Calculated properties

Compound, Symmetry, Case, experiment, Theory, Remark, Result
ScYO3, P3m1, at 10 GPa, -, PBEsol, -, mean electron effective mass 0.96 electron masses
Sr2FeCuO6, Fm-3m, uniaxial [111] strain of +2.4%, -, PBEsol, -, lattice constant a 7.641 Å; density 5.820 g/cm³; mean distance to the nearest neighbour 2.033 Å; shortest distance from Sr to its first shell of neighbours 2.674 Å; longest distance from Sr to its first shell of neighbours 2.741 Å
MnSe, R-3m, P = 6 GPa, MnSe (P63mc) at ambient pressure: volume = 24.70 Å³/atom (diffraction), PBE, -, volume 18 Å³ per atom
PbGeC2, P-4m2, fixed PbSiC2 cell, -, LDA, without LO-TO splitting, highest zone-center phonon frequency 712 cm⁻¹
hexagonal close-packed Ti, -, uniaxial [0001] strain of +0.75%, -, EAM (force field), -, lowest optical phonon at the zone centre (negative if imaginary) 144.4 cm⁻¹
CrNbO4, Imm2, -, -, PBEsol, -, mean electron effective mass 1.17 electron masses
KMoS2, P-1, uniaxial [100] strain of -1%, -, PBEsol, -, "energy relative to the unstrained cell 0.939 meV/atom; uniaxial stress, positive in tension -1.397 GPa"
SiSn, P3m1, -, -, GFN1-xTB (tight binding), -, bulk modulus 60 GPa
HfTe2, P-3m1, P = 6 GPa, -, LDA, -, volume 25 Å³ per atom
MgAgZn2, Fm-3m, -, -, PBEsol, -, lattice constant a 6.313 Å; density 6.942 g/cm³; mean distance to the nearest neighbour 2.734 Å
TaMoSe2Te2, P-6m2, -, -, LDA, doubtful: it includes the strain energy of another functional's geometry, formation energy -0.4 eV per atom
cubic perovskite KNiF3, -, "under biaxial strain of +1.6% in the (001) plane, other dimensions fixed", -, RPBE, doubtful, "energy relative to the unstrained cell 3.437 meV/atom; mean in-plane stress, positive in tension 2.312 GPa"
NiFe, Pm-3m, -, "Fe0.5Ni0.5 (alloy, Fm-3m): ordered moment = 2.6 μB (for Fe, neutron diffraction and magnetometry)", optB88-vdW, -, density of states within about 0.2 eV of the Fermi level 1.514 states/eV per atom; mean Fermi velocity 2.457 10⁵ m/s; spin polarisation near the Fermi level -83.09 %; largest spin moment on one atom 2.641 μB
InNbC2, P63mc, -, -, PBEsol, -, hole mass (harmonic mean over directions) 0.706 m_e
CdSiN2, P-6m2, fixed ZnSiN2 cell, -, PBE+D3(BJ), -, density of states within about 0.2 eV of the Fermi level 0.351 states/eV per atom; mean Fermi velocity 5.562 10⁵ m/s
Ba2OS, R-3m, under biaxial strain of -1% in the (0001) plane, -, PBEsol, -, volume 25 Å³ per atom
CaPt2P2, I4/mmm, -, -, r²SCAN, -, density 9.663 g/cm³; mean distance to the nearest neighbour 2.501 Å; lattice constant a 4.241 Å; lattice constant c 9.405 Å; mean distance from the Pt site to its 4 nearest neighbours 2.460 Å
LaZn2, P6/mmm, -, -, LDA, -, lowest optical phonon at the zone centre (negative if imaginary) 115.3 cm⁻¹
V2HfCN2, I4/mmm, -, -, PBEsol, -, elastic constant C33 753.8 GPa; elastic constant C44 89.20 GPa; Poisson's ratio (Hill average) 0.284; longitudinal speed of sound in a polycrystal 7.352 km/s; transverse speed of sound in a polycrystal 4.040 km/s; elastic Debye temperature 626.8 K
Fe2Co3Ni3, R-3m, -, -, PW91, -, density of states within about 0.2 eV of the Fermi level 1.385 states/eV per atom; spin polarisation near the Fermi level -78.16 %; largest spin moment on one atom 2.736 μB
KScNb2O6, P4/mmm, -, -, MACE-MPA-0 (machine-learned potential), -, elastic constant C11 327.7 GPa; elastic constant C12 106.6 GPa; elastic constant C13 94.67 GPa; elastic constant C33 376.2 GPa; elastic constant C44 -163.1 GPa
cubic BaZrO3, -, under biaxial strain of +1% in the (110) plane, "unstrained BaZrO3 (cubic perovskite, Pm-3m): static permittivity = 40 (ceramic, 10 K, dielectric spectroscopy)", PBEsol, doubtful, static dielectric constant 67
Co5Mo3, R32, -, -, PET-OMat-S (machine-learned potential), without LO-TO splitting, highest zone-center phonon frequency 309 cm⁻¹
Sc2BiFeO6, Cm, -1% biaxial strain in the (001) plane, -, PET-OMat-S (machine-learned potential), -, volume 18 Å³ per atom
InP3O9, Cc, under biaxial strain of -0.5% in the (001) plane, unstrained InP3O9 (Cc): volume = 13.12 Å³/atom (diffraction), r²SCAN, -, volume 13 Å³ per atom
Pb2SbNbO6, Amm2, -, -, PBEsol, -, formation energy -1.7 eV per atom
WZ AlAs, -, uniaxial [1-100] strain of +1.5%, unstrained AlAs (F-43m): volume = 22.67 Å³/atom (diffraction), CHGNet 0.3.0 (machine-learned potential), -, volume 24 Å³ per atom
WMoSe2Te2, P-6m2, -, -, PBE+D3(BJ), -, bulk modulus 53 GPa
CoNi7Si4, P-3m1, P = 5 GPa, -, PBE, -, density of states within about 0.4 eV of the Fermi level 0.560 states/eV per atom
CrSiTe3, -, "isolated sheet, ε_biax = +3% in plane", -, PBE, -, mean distance to the nearest neighbour 2.566 Å; height between the outermost atoms 3.352 Å; shortest distance from Cr to its first shell of neighbours 2.815 Å; longest distance from Cr to its first shell of neighbours 2.815 Å
Li2BiGaO4, P-3m1, -, -, mBJ, doubtful, hole mass (harmonic mean over directions) 4.535 m_e
RuNiCu, Fmm2, P = 15 GPa, -, PBE, -, volume 12 Å³ per atom